Si3Sr2Zn6 (#189) was studied in r2SCAN meta-GGA, where its net magnetization equals 0.00 μB per atom. Within r2SCAN meta-GGA, MgO6Rh3 (#10) is found to have an incompressibility of 211 GPa. Within r2SCAN meta-GGA, AsGaSc2 (#63) is found to have a V/N of 20.4 Å^3/atom. Ca3N2 (Ia-3) was studied in the Bethe-Salpeter equation (on r²SCAN's bands), where its Bethe-Salpeter binding energy E_b of the first singlet exciton equals 0.165 eV and its splitting between the lowest singlet and the first non-dark singlet equals 165 meV. Within r2SCAN meta-GGA, Au2La5 (#15) is found to have a phonon-limited resistivity along the most conductive direction at room temperature of 236.15 μΩ-cm. Within r2SCAN meta-GGA, the CNTi2(10-14) surface (#166) is found to have a workfunction of 3.41 eV. BiInO3 (#33) was studied in r2SCAN meta-GGA, where its formation energy equals -1.54 eV per atom. Within r2SCAN meta-GGA, the C15 Rh2Y(110) surface is found to have a workfunction of 3.93 eV. MnS4Zn3 (#121) was studied in r²SCAN, with HSE06's ε∞, where its highest zone-centre phonon wavenumber with the longitudinal-optical (LO) correction equals 345 cm⁻¹. Within Boltzmann equation in r²SCAN+rVV10, KNa2Sb (#225) is found to have an off-diagonal fraction κ_OD/κ_L at room temperature (BTE, r2SCAN) of 9.93 %, a κ_L anisotropy (max/min) at room temperature from the r²SCAN phonon BTE of 1.00, a lattice thermal conductivity along the least conductive direction at room temperature (BTE, r2SCAN) of 1.49 W m⁻¹ K⁻¹, an average phonon broadening relative to mode frequency at room temperature from the BTE with the r2SCAN functional of 4.59 % and a direction-averaged lattice thermal conductivity κ_L at room temperature from dispersion-corrected r2SCAN of 1.49 W m⁻¹ K⁻¹. the double perovskite O6RuSr2Tb(111) surface was studied in r2SCAN meta-GGA, where its surface energy σ equals 1.25 J m-2. Within B3LYP, B1 OZn is found to have a static dielectric constant ε_0 of 32.9. When OZn (P63mc) is measured, the static permittivity is 8.84 (300 K, for longitudinal acoustic mode). Within a photodiode's simulation (drift-diffusion from r²SCAN+rVV10 and HSE06, with an input set by hand), Tl2Sn2S5 (C2/c) (wavelength: 355, thickness: 2000, diameter: 80, bias: 5, gap: HSE06, bands: semilocal, electron mobility: 20, hole mobility: 1.5, permittivity: 10, shift: 0.7) (remark: with an input set by hand) is found to have a bandwidth (BW) as a photodiode of 1.46 GHz, a QE at 355 nm of 100 %, a bandwidth-efficiency product of 1.46 GHz and a saturation current density J_sat of 116.0 A/cm². MnTiV2 (#71) was studied in r2SCAN meta-GGA, where its incompressibility equals 191 GPa. Within r²SCAN+rVV10, PSe2Zr2 (#166) is found to have a net magnetization of 0.00 μB per atom. Within r2SCAN meta-GGA, the Ga2Se2Te(010) surface (#9) is found to have an ionisation energy of 5.02 eV. Fe3GaSc2 (#166) was studied in r²SCAN+DMFT at 600 K with a fixed double counting, where its resistivity change with the assumed scattering rate scaled by 0.1 equals 16 %, its DMFT power factor in the paramagnetic state at 600 K equals 0.1 μW/(cm K²) and its κ_el (DMFT, PM phase, T = 600 K) equals 14.4 W m⁻¹ K⁻¹. InS3Si (#162) was studied in r²SCAN+rVV10, where its lowest optical phonon frequency equals 58 cm⁻¹ and its highest zone-centre phonon wavenumber with the longitudinal-optical (LO) correction equals 589 cm⁻¹. CaCu4P2 (#136) was studied in DFT (PBEsol), where its phonon-limited resistivity along the most conductive direction at room temperature equals 10.69 μΩ-cm, its ratio of the largest to the smallest principal resistivity equals 2.33, its phonon-limited electrical resistivity at 77 K from the Ziman formula equals 2.15 μΩ-cm, its phonon-limited TCR at room temperature equals 0.384 % per K, its τ_Drude(300 K) equals 27.9 fs and its plasma frequency (PBEsol) equals 3.19 eV. zircon-type HfO4Si was studied in r²SCAN, at 300 K with vibrations, where its r2SCAN volume at room temperature including vibrational effects equals 10.85 Å^3/atom. In the lab, it shows a volume of 10.73 Å³/atom (diffraction). Within r²SCAN+rVV10, the fcc In(110) surface is found to have a surface energy σ of 0.56 J m-2. When In (I4/mmm) is measured, the mean surface energy is 0.6 J/m². Within r2SCAN meta-GGA, ordered Hf0.5Zr0.5N (#123) is found to have a phonon-limited resistivity at room temperature along the most conductive direction (r2SCAN) of 14.71 μΩ-cm. the Ga2GeN4Zn(103) surface (#121) was studied in r2SCAN meta-GGA, where its surface energy σ equals 2.39 J m-2. Fe2(C2O4)(HPO4)2·4H2O (#14) was studied in r²SCAN+U, where its V/N equals 9.7 Å^3/atom. As measured, it has a volume of 9.59 Å³/atom (120 K, diffraction).